Calculated properties

With r²SCAN+rVV10, we obtain for CsThTe4 (space group Cmcm) a largest atomic moment of 0.12 μB, a magnetisation of 0.01 T, a size of the spin polarisation at Fermi level of 31 % and a lead of parallel spins over the best other order of 5 meV per magnetic atom.
With r2SCAN, we obtain for UIr3B2 (space group P6/mmm) (remark: the magnetic order is undecided) a largest atomic moment of 2.08 μB, a magnetisation of 0.00 T, a size of the spin polarisation at Fermi level of 0.0 % and a lead of parallel spins over the best other order of -1 meV per magnetic atom.
Calculations on HfHg (space group P4/mmm) with r2SCAN yield a largest atomic moment of 0.38 μB, a magnetisation of 0.16 T, a size of the spin polarisation at Fermi level of 26 % and a lead of parallel spins over the best other order of 7 meV per magnetic atom.
With r2SCAN, we obtain for Sc2NH (space group P3m1) a largest atomic moment of 0.13 μB, a magnetisation of 0.16 T and a size of the spin polarisation at Fermi level of 12 %.
With r2SCAN, we obtain for KMnTe2 (space group I-4m2) a largest atomic moment of 4.15 μB, a magnetisation of 0.35 T, a size of the spin polarisation at Fermi level of 100 % and a lead of parallel spins over the best other order of 33 meV per magnetic atom.
Calculations on YTcGeSi (space group Cmcm) with r2SCAN (remark: the magnetic order is undecided) yield a largest atomic moment of 0.28 μB, a magnetisation of 0.05 T, a size of the spin polarisation at Fermi level of 20 % and a lead of parallel spins over the best other order of 0.0 meV per magnetic atom.
With r2SCAN, we obtain for Fe3GaC (space group R-3m) a largest atomic moment of 2.29 μB, a magnetisation of 0.00 T, a size of the spin polarisation at Fermi level of 0.0 % and a lead of parallel spins over the best other order of -117 meV per magnetic atom.
With r2SCAN, we obtain for LuMn2Si2 (space group I4/mmm) a largest atomic moment of 2.34 μB, a magnetisation of 0.00 T, a size of the spin polarisation at Fermi level of 0.0 % and a lead of parallel spins over the best other order of -32 meV per magnetic atom.
With r²SCAN+rVV10, we obtain for ZrTeI (space group P-1) (remark: the magnetic order is undecided) a largest atomic moment of 0.56 μB, a magnetisation of 0.00 T, a size of the spin polarisation at Fermi level of 0.0 % and a lead of parallel spins over the best other order of -2.4 meV per magnetic atom.
Calculations on YNi2ScO6 (space group R3) with r²SCAN+U yield a largest atomic moment of 1.54 μB, a magnetisation of 0.22 T and a lead of parallel spins over the best other order of 17 meV per magnetic atom.
Calculations on Heusler Fe2VSi with r2SCAN yield a largest atomic moment of 1.45 μB, a magnetisation of 0.00 T and a size of the spin polarisation at Fermi level of 0.0 %.
Calculations on Pt2MnAl (space group Fm-3m) with r2SCAN (remark: the magnetic order is undecided) yield a largest atomic moment of 4.03 μB, a magnetisation of 0.00 T, a size of the spin polarisation at Fermi level of 0.0 % and a lead of parallel spins over the best other order of -3 meV per magnetic atom.
As measured, CaCoSi2O6 (C2/c) has an ordered moment of 3.3 μB (for Co, neutron powder diffraction). With r²SCAN+U, we obtain for CaCoSi2O6 (space group C2/c) a largest atomic moment of 2.63 μB, a magnetisation of 0.00 T and a lead of parallel spins over the best other order of -2 meV per magnetic atom.
With HSE06, we obtain for K2PtO (space group P4/mmm) a largest atomic moment of 0.75 μB, a magnetisation of 0.00 T and a lead of parallel spins over the best other order of -3 meV per magnetic atom.
Calculations on ZrVSb (space group P-3m1) with r2SCAN yield a largest atomic moment of 2.21 μB, a magnetisation of 0.00 T, a size of the spin polarisation at Fermi level of 0.0 % and a lead of parallel spins over the best other order of -27 meV per magnetic atom.
With r2SCAN, we obtain for CaCu5-type YFe5 (space group P6/mmm) a largest atomic moment of 2.78 μB, a magnetisation of 1.58 T, a size of the spin polarisation at Fermi level of 65 % and a lead of parallel spins over the best other order of 163 meV per magnetic atom.
With r2SCAN, we obtain for Sc2MgFe (space group P4/mmm) a largest atomic moment of 2.20 μB, a magnetisation of 0.14 T, a size of the spin polarisation at Fermi level of 17 % and a lead of parallel spins over the best other order of 11 meV per magnetic atom.
Calculations on ZrFeCo (space group Imma) with r2SCAN yield a largest atomic moment of 2.56 μB, a magnetisation of 0.75 T, a size of the spin polarisation at Fermi level of 14 % and a lead of parallel spins over the best other order of 24 meV per magnetic atom.
With r2SCAN, we obtain for YHfSi (space group P4/nmm) (remark: the magnetic order is undecided) a largest atomic moment of 0.15 μB, a magnetisation of 0.01 T, a size of the spin polarisation at Fermi level of 0.0 % and a lead of parallel spins over the best other order of 1 meV per magnetic atom.
Calculations on Na3Li3Cr2F12 (space group Ia-3d) with r²SCAN+U (remark: the magnetic order is undecided) yield a largest atomic moment of 2.42 μB and a magnetisation of 0.30 T.
When MnS (α, Fm-3m) is measured, the ordered moment is 5 μB (for Mn, low temperature, neutron diffraction). With r²SCAN+rVV10, we obtain for manganese(II) sulfide (space group P63/mmc) a largest atomic moment of 4.25 μB, a magnetisation of 0.00 T and a lead of parallel spins over the best other order of -173 meV per magnetic atom.
With r²SCAN+rVV10, we obtain for Na2MnSbCl (space group P4/nmm) a largest atomic moment of 4.08 μB, a magnetisation of 0.00 T and a lead of parallel spins over the best other order of -357 meV per magnetic atom.
With r2SCAN, we obtain for LiNpSiO5 (space group Cc) (remark: the magnetic order is undecided) a largest atomic moment of 1.80 μB, a magnetisation of 0.21 T and a lead of parallel spins over the best other order of 1 meV per magnetic atom.
With r2SCAN, we obtain for Ca3Y6Cu5Si5 (space group Amm2) (remark: the magnetic order is undecided) a largest atomic moment of 0.06 μB, a magnetisation of 0.01 T, a size of the spin polarisation at Fermi level of 1 % and a lead of parallel spins over the best other order of 3 meV per magnetic atom.
With r2SCAN, we obtain for Mn2Rh4SnGe (space group R-3m) a largest atomic moment of 3.91 μB, a magnetisation of 1.01 T, a size of the spin polarisation at Fermi level of 70 % and a lead of parallel spins over the best other order of 32 meV per magnetic atom.
Calculations on Ac3Hf2N6 (space group I4/mmm) with r2SCAN (remark: the magnetic order is undecided) yield a largest atomic moment of 0.23 μB, a magnetisation of 0.06 T, a size of the spin polarisation at Fermi level of 91 % and a lead of parallel spins over the best other order of 0.1 meV per magnetic atom.
As measured, MnO (phase not stated) has an ordered moment of 4.58 μB (for Mn, type-II antiferromagnetic phase). With r²SCAN+U, we obtain for wurtzite manganese(II) oxide a largest atomic moment of 4.01 μB, a magnetisation of 0.00 T and a lead of parallel spins over the best other order of -139 meV per magnetic atom.
Calculations on Sc5Tl3 (space group I4/mcm) with r2SCAN yield a largest atomic moment of 0.04 μB, a magnetisation of 0.02 T and a size of the spin polarisation at Fermi level of 22 %.
Calculations on UCoC2 (space group Amm2) with r2SCAN yield a largest atomic moment of 1.90 μB, a magnetisation of 0.00 T, a size of the spin polarisation at Fermi level of 0.0 % and a lead of parallel spins over the best other order of -45 meV per magnetic atom.
With r2SCAN, we obtain for Sr2FeRuO4 (space group I4/mmm) a largest atomic moment of 3.25 μB, a magnetisation of 0.00 T and a lead of parallel spins over the best other order of -9 meV per magnetic atom.
With r2SCAN, we obtain for ZrV2H3 (space group R-3) (remark: the magnetic order is undecided) a largest atomic moment of 0.46 μB, a magnetisation of 0.00 T, a size of the spin polarisation at Fermi level of 0.0 % and a lead of parallel spins over the best other order of -3 meV per magnetic atom.
Experimentally, MnAs (P63/mmc) has an ordered moment of 3.5 μB (NiAs type, powder, for Mn, 130 K, magnetic form factor extrapolated to zero scattering vector, neutron diffraction) and a saturation magnetisation of 1.09 T (0 K). With r2SCAN, we obtain for α-MnAs (space group P63/mmc) a largest atomic moment of 3.73 μB, a magnetisation of 1.23 T, a size of the spin polarisation at Fermi level of 7 % and a lead of parallel spins over the best other order of 75 meV per magnetic atom.